r2SCAN+rVV10 run on orthorhombic CsCdAuS2 in Cmme finished: modulus of rigidity (G) = 11 GPa, elastic modulus = 28 GPa
r2SCAN meta-GGA run on M'-yttrium tantalate in P2/c finished: formation energy = -3.57 eV atom⁻¹ [experiment: formation enthalpy -2067 kJ/mol (M' monoclinic, powder, 298 K, oxide melt solution calorimetry with literature oxide enthalpies)]
r2SCAN meta-GGA run on tetragonal AcGe2 in I41/amd finished: formation energy = -0.71 eV atom⁻¹
r2SCAN meta-GGA run on trigonal La2ZrN3 in P-3m1 finished: bulk modulus B0 = 166 GPa
r2SCAN meta-GGA run on tetragonal MnFeCo2 in P4/mmm finished: density of states at the Fermi energy = 0.311 per eV per atom
r2SCAN+rVV10 run on orthorhombic CaGe2O5 in Cmce finished: magnetization M = 0.00 μ_B/atom
r2SCAN+rVV10 run on orthorhombic AgHg2BS4 in Pmn21, (110) surface plane finished: ionisation energy = 5.67 eV
r2SCAN+rVV10 run on hexagonal Zr3AsTe3 in P63/m finished: mean atomic volume = 28.8 Å^3/atom
HSE06 hybrid DFT run on rhombohedral Li24RuNb7O32 in R3m finished: calculated bandgap = 3.20 eV
r2SCAN+rVV10 run on Zr2CuGe4 in Amm2 finished: weighted surface energy γ̄ (Wulff shape) = 0.807 J m⁻², flatness of the crystal's equilibrium form = 1.29, elongation of the Wulff shape = 1, formation energy of a 5 nm nanoparticle = -0.249 eV atom⁻¹
r2SCAN meta-GGA run on trigonal Ag3In2 in P-3m1, (0001) surface plane finished: surface energy σ = 0.89 J m⁻²
r2SCAN+rVV10 run on monoclinic Mg(BF4)F in C2/c finished: single-particle level of the hole polaron measured from the VBM = 4.03 eV, EST (hole) = 1.884 eV
r2SCAN meta-GGA run on tetragonal VCu2 in P4/nmm, (001) surface plane, slab: large finished: H adsorption energy (r2SCAN) = -0.03 eV, energy of adsorption of CO (r²SCAN meta-GGA) = -0.90 eV, ΔE(H*) − ΔE(CO*) computed with r2SCAN = 0.87 eV
r2SCAN meta-GGA run on monoclinic Na4Ti5O12 in Cm, neutral missing Ti atom, Ti-rich conditions finished: E_form = 11.69 eV
r2SCAN+rVV10, against HSE06's band edges run on cubic MgTe (magnesium telluride) in F-43m, Te-site As finished: donor energy level below the bottom of the conduction band = 3.03 eV, acceptor level above the VBM = 0.84 eV, deepest defect transition level, from the nearer of the VBM and CBM = 0.84 eV
r2SCAN meta-GGA run on monoclinic CuHgF5 in C2/m finished: mean atomic volume = 13.4 Å^3/atom
r2SCAN meta-GGA run on monoclinic La3B2N5 in P21/c finished: mean atomic volume = 13.7 Å^3/atom [experiment: volume 13.70 Å³/atom (diffraction)]
HSE06 hybrid DFT run on monoclinic Ag8PdGa7O16 in C2/m finished: mean atomic volume = 12.2 Å^3/atom
r2SCAN meta-GGA run on monoclinic Ba3Hg8Sn3 in C2/m, (20-1) surface plane (remark: on the BaHg2 side of (20−1), N next to Ba, H to Ba and Sn) finished: NH3 dissociation barrier relative to the adsorbed molecule at the r2SCAN level = 1.48 eV, dissociative adsorption barrier of gas-phase NH3 (r2SCAN) = 0.86 eV, r2SCAN TS energy for NH3 dissociation relative to the gas-phase molecule and clean surface = 0.857 eV
r2SCAN meta-GGA run on trigonal AgSbTeO6 in P-31c finished: bulk modulus B0 = 84 GPa
HSE06 hybrid DFT run on orthorhombic CdSiN2 in Pna21 finished: valence band complexity factor Nv*K* from HSE06 = 2.7, minimum effective mass of holes over all directions at the HSE06 level = 0.56 m_e, largest principal hole effective mass (HSE06) = 2.34 m_e, min[E_VB1(k) − E_VB2(k)] for the top two valence bands near the VBM (HSE06) = 0.00 eV, assured hole complexity factor calculated with the HSE06 hybrid functional = 2.7, assured HSE06 hole DOS effective mass = 2.05 m_e
r2SCAN meta-GGA run on rhombohedral MgZnTi2O6 in R3, (0001) surface plane finished: surface energy σ = 1.00 J m⁻²
r2SCAN+rVV10 run on hexagonal TiAs (titanium arsenide) in P63/mmc, (10-12) surface plane finished: surface energy σ = 1.60 J m⁻²
r2SCAN meta-GGA run on monoclinic Ca2PtIrO6 in P21/c, neutral missing O atom finished: vacancy-induced change in total magnetic moment = 0.00 μB
r2SCAN meta-GGA run on orthorhombic TaGe in Cmcm finished: minimum anti-site pair energy = 0.88 eV
r2SCAN meta-GGA run on trigonal In2IrO6 in P321 finished: magnetization M = 0.00 μ_B/atom
r2SCAN+rVV10 run on rhombohedral CaThSb2 in R-3m finished: modulus of rigidity (G) = 33 GPa, elastic modulus = 82 GPa
r2SCAN meta-GGA run on hexagonal Sr3Al5 in P63/mmc finished: calculated density = 3.13 g/cm³, signed distance to the hull of all other phases (positive above) = 0 meV atom⁻¹, cohesive energy (E_coh) = 3.22 eV atom⁻¹, density of states at the Fermi energy = 0.35 per eV per atom
r2SCAN+rVV10 run on RbIr2Sb2 in I4/mmm, interstitial C (remark: with the framework broken) finished: binding energy Eb of one inserted C atom = -2.86 eV
r2SCAN, against HSE06's band edges run on monoclinic gallium oxide, O-site N finished: donor energy level below the bottom of the conduction band = 2.80 eV, acceptor level above the VBM = 3.02 eV, deepest defect transition level, from the nearer of the VBM and CBM = 1.38 eV
r2SCAN meta-GGA run on YFeB4 in Pbam (remark: the magnetic order is undecided) finished: maximum local magnetic moment = 1.62 μB, spontaneous magnetization = 0.00 T, absolute spin polarisation at the Fermi level = 0.00 %, min(E_non-FM) − EFM = 0.0 meV per magnetic atom
r2SCAN meta-GGA run on cubic Rh3Ge7 in Im-3m, (211) surface plane finished: work function Φ = 4.48 eV